Calculated properties

With WC, we obtain for BaPdSiGe2 in Fmm2 a volume of 20.7 Å³/atom. With PBEsol+D3, we obtain for KMg₄P₃ in R3̄m, No. 166 (remark: without LO-TO splitting) an ω_max(Γ) of 405 cm⁻¹. Calculations on ThIn₂F₆ in P6̄2m, No. 189 with DFT-PBEsol yield an average ε_∞ of 3.789 and an isotropically averaged refractive index n(λ → ∞) of 1.947. With vdW-DF3-opt1, we obtain for HfIrCu in Cmcm (-1.6% biaxial strain in the (010) plane) a mean density of states in a window of roughly ±0.2 eV centred on E_F of 0.530 states/eV per atom, an E_strain of 8.170 meV per atom and a mean in-plane stress (negative in compression) of -4.811 GPa. With PET-OMAD-S (machine-learned potential), we obtain for Y₂B₃C in Imm2, No. 44 a lowest zone-center optical phonon frequency (negative if imaginary) of 176.9 cm⁻¹. With vdW-DF2, we obtain for InVO₄ in F4̄3m, No. 216 (constrained to the InTaO₄ lattice) a calculated band gap of 2.27 eV. Calculations on LiMgInO₃ in Imm2, No. 44 with MACE-MPA-0+D3(BJ) (machine-learned potential) yield a volume of 10.3 Å³/atom. With DFT-HSE06, we obtain for Sb2Al2N3P in P3m1 a calculated band gap of 0.00 eV. With DFT-HSE06, we obtain for NaAgF₆ in R3̄, No. 148 (under uniaxial strain of +2% in the [11̄00] direction) a calculated lowest direct band-gap energy E_dir of 3.610 eV. Calculations on Ba₂AgO₂Cl in R3̄m, No. 166 with DFT-PBEsol yield a ΔE_f of -2.11 eV/atom. Calculations on CsKAgAs in Ama2, No. 40 with DFT-PBEsol yield a polycrystalline P-wave velocity of 2.575 km s⁻¹, an aggregate shear-wave velocity V_S of 1.297 km s⁻¹ and an elastic-constant Debye temperature T_D of 135.8 K. With DFT-HSE06, we obtain for SrThBr₆ in R3̄, No. 148 (+2% (0001) biaxial strain, out-of-plane dimension fixed) a calculated lowest direct band-gap energy E_dir of 5.581 eV. With PBE0, we obtain for ScInN₂ in Amm2, No. 38 a calculated band gap of 2.54 eV. Calculations on TaTiMo₂P₄ in Pmm2, No. 25 with DFT-PBEsol yield an elastic-constant Debye temperature T_D of 562.0 K. Calculations on WNi₂ in Immm, No. 71 with r2SCAN+rVV10 yield a mean density of states in a window of roughly ±0.2 eV centred on E_F of 0.557 states/eV per atom and a Fermi velocity averaged over the Fermi surface of 4.427 10⁵ m/s. With DFT-HSE06, we obtain for CrMo₄ in R3̄m, No. 166 a lowest zone-center optical phonon frequency (negative if imaginary) of 219.2 cm⁻¹. With DFT-r2SCAN, we obtain for Mg6ZrO8 in Fm-3m a volume of 10.5 Å³/atom. Calculations on β-GaSe in P6₃/mmc, No. 194 with evGW@r2SCAN yield a calculated band gap of 2.26 eV. Experiment gives GaSe (P63/mmc) a band gap of 2.0 eV. With DFT-HSE06, we obtain for Mg₂Cd₃SSe₄ in R3m, No. 160 (+1.5% equibiaxial strain in (0001)) a calculated band gap of 2.04 eV. Calculations on YAg₂ in I4/mmm, No. 139 with DFT-r2SCAN (remark: without LO-TO splitting) yield an ω_max(Γ) of 170 cm⁻¹. With DFT-PBEsol, we obtain for Ti₂VMoN₄ in P6̄m2, No. 187 an incompressibility of 324 GPa. Calculations on Co3Ag2Cu in C2/m with PET-OMat-S (machine-learned potential) yield a G_Hill of 46.35 GPa, an E_Hill of 124.1 GPa, a ν_H of 0.339, a polycrystalline P-wave velocity of 4.504 km s⁻¹, an aggregate shear-wave velocity V_S of 2.225 km s⁻¹ and an elastic-constant Debye temperature T_D of 312.5 K. With DFT-PBEsol, we obtain for C15 Cr₂Zr a ΔE_f of -0.04 eV/atom. Calculations on Ca2PbBr6 in C2/m (+1.2% biaxial strain in the (001) plane) with rVV10 yield a calculated lowest direct band-gap energy E_dir of 3.183 eV.